PET-OMat-S (machine-learned potential) run on GaNiTa [F-43m, no. 216], +2% biaxial strain in the (001) plane finished: volume = 16.2 Å³/atom
DFT (LDA) run on ZrHf3N [Pm-3m, no. 221] finished: volume = 17.3 Å³/atom
r2SCAN+D3(BJ) run on TlAgSe2 [R-3m, no. 166] finished: volume = 22.9 Å³/atom [expt.: TlAgSe2 (P-31m): volume 28.01 Å³/atom (diffraction)]
PET-OMat-S (machine-learned potential) run on RuZr2N3 [P-3m1, no. 164] finished: volume = 11.2 Å³/atom
DFT-PBEsol run on CrNb5 [Cmmm, no. 65], -3.6% biaxial strain in the (010) plane finished: volume = 16.2 Å³/atom
DFT-r2SCAN run on RuYSi [P4/nmm, no. 129] finished: volume = 19.2 Å³/atom
r2SCAN+D3(BJ) run on NbO [Pm-3m], +1% biaxial strain in the (110) plane finished: volume = 12.6 Å³/atom [expt.: unstrained NbO (Pm-3m): volume 12.44 Å³/atom (diffraction)]
MACE-MPA-0 (machine-learned potential) run on La3CuSnSe7 [P63], +1.2% biaxial strain in the (0001) plane finished: volume = 27.1 Å³/atom
SevenNet-l3i5 (machine-learned potential) run on HfZr2C3 [P3m1], +0.8% biaxial strain in the (0001) plane finished: volume = 16.6 Å³/atom
DFT-PBEsol run on AlSr2O3H [I4mm, no. 107], -1.5% biaxial strain in the (110) plane finished: volume = 12.4 Å³/atom
DFT-HSE06 run on AlGa2As2Sb5 [R3m, no. 160] finished: volume = 29.9 Å³/atom
DFT-r2SCAN run on InAuGe [F-43m, no. 216] finished: volume = 22.2 Å³/atom
vdW-DF run on In2PdPtTi2 [P-6m2, no. 187] finished: volume = 18.6 Å³/atom
vdW-DF2 run on ZnCd2S2Te [Imm2, no. 44] finished: volume = 29.3 Å³/atom
SG4 run on Ga2InP3 [P3m1, no. 156] finished: volume = 21.7 Å³/atom
WC run on KO [P42/mnm] finished: volume = 21.7 Å³/atom [expt.: KO (Cmce): volume 19.10 Å³/atom (diffraction)]
DFT-r2SCAN run on Zn3LiPd2Y6 [I4mm, no. 107] finished: volume = 22.5 Å³/atom
SOGGA run on RuPbTeO6 [P312, no. 149], -1% biaxial strain in the (0001) plane finished: volume = 13.9 Å³/atom
AM05 run on ScSr2 [R-3m, no. 166] finished: volume = 39.5 Å³/atom
vdW-DF-C09 run on BiLiRb2 [Cmcm, no. 63] finished: volume = 39.7 Å³/atom
DFT-HSE06 run on CrNb3C4 [Pm-3m, no. 221], -2% biaxial strain in the (001) plane finished: volume = 10.4 Å³/atom
r2SCAN+SOC run on LiAuCa [Cm, no. 8] finished: volume = 21.6 Å³/atom
CHGNet 0.3.0 (machine-learned potential) run on SnPb3Se4 [R-3m, no. 166], -2% biaxial strain in the (0001) plane finished: volume = 29.3 Å³/atom
WC run on BiCu2In [Pmmn, no. 59] finished: volume = 19.9 Å³/atom
GFN1-xTB (tight binding) run on ordered Sn0.125Si0.875 [P-4m2, no. 115], -0.5% biaxial strain in the (001) plane finished: volume = 22.9 Å³/atom
DFT-HSE06 run on Os2SrO6 [P-31m, no. 162], +1.5% biaxial strain in the (0001) plane finished: volume = 14.0 Å³/atom
HSE06+D3(BJ) run on NbSO [Pm] finished: volume = 15.8 Å³/atom
DFT-HSE06 run on Ni2GeSi [Pmc21] finished: volume = 12.5 Å³/atom
BEEF-vdW run on Ba2SeH2 [I4/mmm, no. 139] finished: volume = 25.1 Å³/atom
MACE-MPA-0 (machine-learned potential) run on CuPSe [Pmn21, no. 31] finished: volume = 18.0 Å³/atom
DFT-r2SCAN run on Ag2CuIn [Imm2] finished: volume = 16.9 Å³/atom
DFT-r2SCAN run on PtAu3 [C2/m], -2.4% biaxial strain in the (001) plane finished: volume = 16.8 Å³/atom